Calculated properties

In₂Al₄N₅Sb (P3m1), (0001) plane strained biaxially by -1%
functional: r²SCAN+rVV10
electronic DOS in a window of about ±0.4 eV centered on the Fermi energy: 0.100 states/eV per atom

Ca2SnSe6O, sheet
functional: PBEsol+D3(BJ)
remark: doubtful
VBM depth below vacuum: 6.03 eV

AgZn₅AlSn (R3m)
functional: PET-OMat-S (machine-learned potential)
elastic stiffness coefficient c11: 75.39 GPa
elastic stiffness coefficient c12: 63.29 GPa
elastic stiffness coefficient c13: 41.71 GPa
elastic stiffness coefficient c33: 80.19 GPa
elastic stiffness coefficient c44: 0.85 GPa

H2SeO3 (P1), at 6 GPa
functional: GLLB-SC
calculated minimum direct band gap: 7.101 eV

YGaO₃ (P3m1)
functional: PBE
minimum optical phonon frequency ω_min at the Γ point (imaginary modes negative): 90.23 1/cm

WMo₂S₆ (Cm), +1.5% uniaxial deformation along [010], cell otherwise fixed
functional: PBE+D3(BJ)
average nearest-neighbor distance: 2.400 Å
shortest Mo nearest-neighbour distance: 2.395 Å
maximum first-shell bond length around molybdenum: 2.412 Å

InBiPBr, sheet, +1% biaxial strain in its plane
functional: MACE-MPA-0 (machine-learned potential)
remark: without LO-TO splitting
highest Γ-point phonon frequency: 212 1/cm

SnGeSb₄Se₈ (Cm), (010) plane strained biaxially by +3%
functional: PBEsol
maximum first-shell bond length around antimony: 3.378 Å
relative change in the (010) interplanar spacing: -0.405 %

MgZn₂O₃ (Cm), lattice fixed to that of CdZn₂O₃
functional: PBEsol
calculated minimum direct band gap: 1.137 eV
experimental value: MgZn2O3 (alloy, P63mc): band gap 3.99 eV (film, optical transmission)

Al2PAs (P3m1), -0.75% biaxial strain in the (0001) plane
functional: PBEsol
energy relative to the unstrained structure: 1.392 meV/atom
mean in-plane stress (negative in compression): -1.320 GPa

VPtSSe₃ (P3m1), (0001) plane strained biaxially by +1.6%
functional: PBE+D3(BJ)
average volume per atom: 19.5 Å^3/atom

In₃Al₂P₂Sb₃ (Imm2)
functional: PET-OMAD-S (machine-learned potential)
B0: 54 GPa

Cu₂InGaO₄ (P6̄m2), +1.5% uniaxial deformation along [0001], cell otherwise fixed
functional: r²SCAN+D4
calculated minimum direct band gap: 1.325 eV

ordered Mg₀.₆Zn₀.₄O (R3̄m)
functional: PBE
direction-averaged hole mass mh (harmonic mean): 1.205 mₑ

LuTaO₄ (P4̄m2)
functional: r²SCAN
minimum optical phonon frequency ω_min at the Γ point (imaginary modes negative): -166.6 1/cm

RbKCu2O4 (Amm2), -0.8% biaxial strain in the (001) plane
functional: MACE-MPA-0+D3(BJ) (machine-learned potential)
remark: doubtful: it relaxed to a cell whose proportions differ from the given one's by over 8%
energy relative to the unstrained structure: 0.673 meV/atom
mean in-plane stress (negative in compression): -0.754 GPa

LaCuOSe (P4/nmm), (001) plane strained biaxially by +1%
functional: revPBE
calculated minimum direct band gap: 1.730 eV
experimental value: unstrained LaCuOSe (ZrCuSiAs type, P4/nmm): band gap 2.8 eV

Li₂TaNbO₆ (R3̄), -0.5% strain applied along the [112̄0] axis
functional: PBEsol
a: 5.162 Å
c lattice constant: 13.75 Å
crystallographic density Dx: 6.042 g/cm3
average nearest-neighbor distance: 1.980 Å
shortest O nearest-neighbour distance: 1.976 Å
maximum first-shell bond length around oxygen: 1.989 Å

Tl4AgInH8 (Cmmm)
functional: HSE06
calculated Eg: 0.00 eV

KAs₄O₆I (P6/mmm), (0001) plane strained biaxially by +1.5%
functional: PET-OMat-S (machine-learned potential)
average volume per atom: 20.3 Å^3/atom
experimental value: unstrained KAs4O6I (P6/mmm): volume 18.45 Å³/atom (diffraction)

Cd₂ZnCl₆, atomically thin sheet, lattice fixed to that of Mg₂ZnCl₆
functional: PBE
VBM depth below vacuum: 7.74 eV

Mg6As2BiSb (Aem2)
functional: PBE
crystallographic density Dx: 3.808 g/cm3
average nearest-neighbor distance: 2.739 Å
a: 9.157 Å
b lattice parameter: 9.073 Å
c lattice constant: 13.15 Å

Pt₃Fe (P4/mmm)
functional: r²SCAN
electronic DOS in a window of about ±0.4 eV centered on the Fermi energy: 0.741 states/eV per atom
maximum spin magnetic moment on a single atom: 3.579 μ_B
experimental value: Pt3Fe (Pm-3m): ordered moment 3.3 μB (for Fe, neutron diffraction)

fluorite RuO₂
functional: PBEsol
calculated minimum direct band gap: 1.054 eV

ordered In₀.₅Al₀.₅Sb (Pmn2₁), (100) plane strained biaxially by -0.75%
functional: WC
calculated minimum direct band gap: 0.461 eV

Sb2SeTe2, sheet
functional: LDA
minimum optical phonon frequency ω_min at the Γ point (imaginary modes negative): 51.76 1/cm

ordered MgS₀.₅Se₀.₅ (R3m), P = 3 GPa
functional: MACE-MPA-0 (machine-learned potential)
average volume per atom: 23.9 Å^3/atom

diamond-cubic Ge
functional: PBE
average volume per atom: 24.0 Å^3/atom
experimental value: volume 22.63 Å³/atom (diffraction)

Ag3As (P63cm)
functional: PET-OMAD-S (machine-learned potential)
average volume per atom: 17.7 Å^3/atom

Ba₂RuPbO₆ (P4/mmm)
functional: PBE
net spin moment: 0.29 μB/atom

Au₂In (P6₃/mmc), P = 15 GPa
functional: r²SCAN
average volume per atom: 17.3 Å^3/atom

LiCoGa₂ (Fm3̄m)
functional: PBEsol
ΔHf: -0.31 eV atom⁻¹